Formula	Symmetry	Case	measured	Functional	Remark	Result
Fe2CoPd	Cmmm	-	-	DFT-PBE	-	E_f 0.04 eV per atom
Ag2BaMgP2O8	P-3m1	-	-	DFT-PBEsol	-	static εr 14.7
LuTaO4 (lutetium tantalate)	P-4m2	P = 1.5 GPa	LuTaO4 (P2/c) at ambient pressure: volume 11.92 Å³/atom (diffraction)	optB88-vdW	-	volume 11.1 Å^3/atom
GeSi2O6	C2	-1.6% [001] uniaxial strain	-	DFT-PBEsol	-	calculated min. direct gap 4.675 eV
CaZnO2	C2/m	-	-	rigid-ion Morse (force field)	-	wavenumber of the lowest-lying optical phonon at the Brillouin zone centre (negative if imaginary) -80.18 cm^-1
RbVF5	Pmc21	-	-	PBE+U	-	magnetic moment per atom 0.00 Bohr magnetons per atom
As4OSe4Te	Cm	-	-	MACE-MPA-0+D3(BJ) (machine-learned potential)	-	E_f -0.21 eV per atom
PdRuNi2Ge2Si2	Pm	at 10 GPa	-	DFT-PBE	-	longest Ni–X distance (X = first-shell neighbor) 2.458 Å; volumetric change -5.465 %
ZrSi3C2Ge2	Cm	-	-	DFT-PBEsol	-	average first-shell bond length around the Zr site 2.423 Å
Pb2GeSiO8	Cmm2	-	-	DFT (r2SCAN)	doubtful: the gap is so narrow that the bands may be inverted	electron effective mass 0.15 mₑ
MnP-type platinum monogermanide	-	+1% [010] uniaxial strain	unstrained PtGe (Pnma): volume 16.14 Å³/atom (diffraction)	DFT-PBE	-	volume 16.9 Å^3/atom
B2 CoFe	Pm-3m	+3% [111] uniaxial strain	-	PET-OMat-S (machine-learned potential)	-	E_strain 8.784 meV/atom; σ (uniaxial, tension positive) 7.902 GPa
CdHgBr4	P-4m2	+0.75% biaxial strain in the (001) plane	-	HSE06@PBE	-	calculated bandgap 2.77 eV
TaVSe5	I4mm	at 4.5 GPa	-	DFT (LDA)	-	magnetic moment per atom 0.00 Bohr magnetons per atom
MnSnTa2O8	C2/m	(110)-layered antiferromagnetic order	-	vdW-DF-cx	-	volume 14.0 Å^3/atom
Sn3GeO8	R-3	-	-	DFT-PBEsol	-	bulk modulus 220 GPa
HgSn2ZnO4	Imm2	at 3 GPa	-	HSE06@PBE	doubtful	calculated bandgap 0.21 eV
forsterite (magnesium orthosilicate)	-	+0.8% [100] uniaxial strain	unstrained Mg2SiO4 (Pnma): volume 10.31 Å³/atom (77 K, diffraction)	DFT (r2SCAN)	-	volume 10.3 Å^3/atom
epsilon-FeSi-type nickel monosilicide	-	-	-	SevenNet-l3i5 (machine-learned potential)	-	wavenumber of the lowest-lying optical phonon at the Brillouin zone centre (negative if imaginary) 119.2 cm^-1
Bi2Cd	I4/mmm	-	-	PBE+D3(BJ)	without LO-TO splitting	highest phonon wavenumber at q = 0 (without LO–TO splitting) 99 cm^-1
WMo3Se3Te5	P3m1	+3.38% shear strain between [1-100] and [0001]	-	HSE06@PBE	-	calculated bandgap 1.00 eV
W2VN3	C2/m	-	-	DFT-PBEsol	doubtful	largest single-site spin moment (m_max) 1.363 Bohr magnetons
Ga6N5P	Cm	-	-	DFT-PBE	-	a-axis lattice constant 12.34 Å; unit-cell parameter b 3.331 Å; cell length c 7.940 Å; mass density 5.491 g/cm^3; avg. NN distance rNN 2.005 Å; angle between the a and c axes of the conventional cell 105.7 deg
InGa2B3N6	P3m1	-	-	DFT (LDA)	-	hole eff. mass (directional harmonic avg.) 1.012 mₑ
Li2Nb4O11	C2/m	-	-	rev-vdW-DF2	doubtful	electron effective mass 1.30 mₑ
NbNBr	P-3m1	-	-	PBE+D3(BJ)	-	electronic DOS in a window of about ±0.4 eV centered on the Fermi energy 0.576 states/eV per atom
Sc2GaAlSe6	R3	-	-	MACE-MPA-0 (machine-learned potential)	-	isotropic shear modulus μ (Hill approximation) 26.60 GPa; E_VRH 67.20 GPa; c11 94.43 GPa; c12 34.63 GPa; c13 23.92 GPa; c33 75.92 GPa
Ga2Te3 (digallium tritelluride)	Cc	-	-	HSE06@PBE	-	calculated min. direct gap 1.201 eV
Al2SeS	R3m	P = 4.5 GPa	-	DFT-PBE	-	electron effective mass 0.39 mₑ
PtNiGe2	Pmc21	-2% [001] uniaxial strain	-	PET-OMat-S (machine-learned potential)	-	volume 15.2 Å^3/atom
TaMoSe4	-	sheet, uniaxial strain of +2% in the sheet plane, transverse to the shortest primitive vector	-	DFT (r2SCAN)	-	transverse in-plane strain ε_trans -0.478 %
B2 thallous bromide	-	-	band gap 2.66 eV (CsCl structure, 4.2 K, indirect, X6+ to R6-)	PBE0	-	calculated bandgap 2.97 eV